compound; symmetry; case; theory; calculated Eg^dir [eV]; experimental value
silver tetrathiophosphate; Pmn21; -; HSE06@PBE; 2.244; optical gap = 2.43 eV (at room temperature, by diffuse reflectance)
tritantalum pentanitride; -; (001) thin film, about 10 Å thick, with V for the outermost Ta; PBE; 1.026; -
BiSbTe3; R3m; sheet, 3 layers; HSE06; 0.571; -
(10-10) NaSrAs surface; P-62m; 20.2 Å film; PBE0@PBE; 1.742; -